First-principles data

| Compound | Space group | Case | Functional | Remark | Result | measured |
|---|---|---|---|---|---|---|
| InGa3Al2As6 | P3m1 | - | SevenNet-0 (machine-learned potential) | - | volume 24.6 Å³ per atom | - |
| ordered Fe₃Ge₀.₅Si₀.₅ | P4/mmm | - | DFT (PBEsol) | - | electronic DOS in a window of about ±0.2 eV centered on the Fermi energy 0.809 states/eV per atom; spin polarisation of the electronic states near the Fermi level -60.47 %; largest atomic spin magnetic moment 2.103 μB | - |
| Sn₆SiC₅ | Cm | at 4 GPa | r2SCAN meta-GGA | - | electronic DOS in a window of about ±0.4 eV centered on the Fermi energy 0.248 states/eV per atom | - |
| ordered In₀.₅Al₀.₅N | P3m1 | -2% biaxial strain in the (0001) plane | GLLB-SC | - | calculated Eg (direct) 1.761 eV | In0.5Al0.5N (alloy, wurtzite, P63mc): optical gap 2.56 eV (film, sputtered on sapphire, degenerate n-type 10^20-10^21 cm-3, Burstein-Moss shifted) |
| WVS₄ | Cm | - | optB88-vdW | - | volume 17.7 Å³ per atom | - |
| ZrGeSiO₆ | P2 | at 10 GPa | mBJ | doubtful | conduction-band effective mass 4.52 mₑ | - |
| MnCdTe₂ | Cm | +1.5% biaxial strain in the (001) plane, other dimensions held | DFT (PBE) | - | largest atomic spin magnetic moment 4.689 μB; strain energy per atom 4.176 meV per atom; average in-plane stress (tensile positive) 1.266 GPa | - |
| MnPt₂Fe | Pmmm | -1% uniaxial strain along [010] | DFT (PBEsol) | - | net spin moment 0.00 μB per atom | - |
| Re₃B | Cmcm | -1.5% biaxial strain in the (001) plane | DFT-LDA | - | volume 12.0 Å³ per atom | unstrained Re3B (Cmcm): volume 12.21 Å³/atom (diffraction) |
| Ga7P4As2Sb | Cm | - | SevenNet-l3i5 (machine-learned potential) | without LO-TO splitting | highest phonon wavenumber at q = 0 (without LO–TO splitting) 337 cm^-1 | - |
| t-Se | - | at 6 GPa | RPBE+D3 | - | volume 22.0 Å³ per atom | Se (P3121) at ambient pressure: volume 27.26 Å³/atom (diffraction) |
| ScGaBN3 | Cm | - | DFT (PBEsol) | - | volume 10.1 Å³ per atom | - |
| InAlO3 | R3c | on the lattice of ScAlO3 | DFT (PBE) | - | hole effective mass mh* harmonically averaged over directions 2.438 mₑ | - |
| Pb₄SSeTe₂ | P2/m | - | PET-MAD-S 1.6 (machine-learned potential) | - | B0 45 GPa | - |
| CsCl-type AuY | - | - | r2SCAN meta-GGA | - | volume 23.0 Å³ per atom | volume 22.54 Å³/atom (diffraction) |
| LiAgF2 | Cm | - | PET-MAD-S 1.6 (machine-learned potential) | - | Hill-averaged shear modulus GH 16.20 GPa; Hill-averaged Young's modulus 44.89 GPa; Poisson's ratio from the Hill-averaged bulk and shear moduli 0.385; longitudinal sound speed in the polycrystalline material 3.986 km/s; vt (polycrystal) 1.721 km/s; Debye temperature ΘD from the average sound velocity 255.8 K | - |
| AlYO₃ | R3m | - | vdW-DF | - | calculated band gap Eg 2.25 eV | - |
| FeSc₃Y₃Sb₂ | Amm2 | -1% uniaxial strain along [010] | r2SCAN meta-GGA | - | electronic DOS in a window of about ±0.2 eV centered on the Fermi energy 0.906 states/eV per atom; strain energy per atom 0.614 meV per atom; axial stress under uniaxial loading (tensile positive) -0.822 GPa | - |
| WReS3Se | P3m1 | - | revPBE | - | electronic DOS in a window of about ±0.4 eV centered on the Fermi energy 0.459 states/eV per atom; largest atomic spin magnetic moment 0.010 μB | - |
| GaBNP | P3m1 | - | DFT (PBE) | - | Debye temperature ΘD from the average sound velocity 750.6 K | - |
| W₆BaO₁₈ | P6mm | -3% biaxial strain in the (0001) plane | DFT (PBEsol) | - | electronic DOS in a window of about ±0.4 eV centered on the Fermi energy 0.137 states/eV per atom; average in-plane stress (tensile positive) -14.97 GPa | - |
| VNbTiN₃ | Imm2 | - | SevenNet-l3i5 (machine-learned potential) | - | heat of formation -1.24 eV atom⁻¹ | - |
| MoWS₂Te₂ | P3m1 | -1% biaxial strain in the (0001) plane | PBE+D3(BJ) | - | volume 20.1 Å³ per atom | - |
| GdNaO₂ | I4₁/amd | +3% biaxial strain in the (001) plane | DFT (PBE) | - | net spin moment 1.75 μB per atom | - |
| NbVO₄ | Pmma | spins ferromagnetic | DFT (PBEsol) | - | calculated band gap Eg 0.00 eV | - |
| ordered Cd₀.₅Hg₀.₅Te | P3m1 | - | DFT-LDA | - | B0 45 GPa | - |
| CoMnB₃ | Cmcm | - | DFT (PBE) | - | unit cell dimension a 2.943 Å; lattice constant b 17.48 Å; c-axis lattice parameter 2.973 Å | - |
| TaNbC2 | P-6m2 | - | DFT-LDA | - | density 9.713 g/cm3; mean NN distance 2.116 Å; unit cell dimension a 3.665 Å; c-axis lattice parameter 4.379 Å; ⟨dNN⟩ (C site, 4-fold coordination) 2.134 Å | - |
| YbCs₃F₆ | Fm3̄m | - | SevenNet-0 (machine-learned potential) | doubtful: the cell is unstable against strain in DFT | longitudinal sound speed in the polycrystalline material 2.809 km/s; vt (polycrystal) 1.351 km/s; Debye temperature ΘD from the average sound velocity 155.9 K | - |
| NaLi4VO4 | Pmmn | - | PBE+U | - | largest atomic spin magnetic moment 1.850 μB | - |
| AgNO₂ | Imm2 | -1.2% uniaxial strain along [100] | r2SCAN+D4 | - | conduction-band effective mass 1.66 mₑ | - |
| MoTiPb₂O₆ | P4/mmm | - | r2SCAN meta-GGA | - | calculated band gap Eg 0.00 eV | - |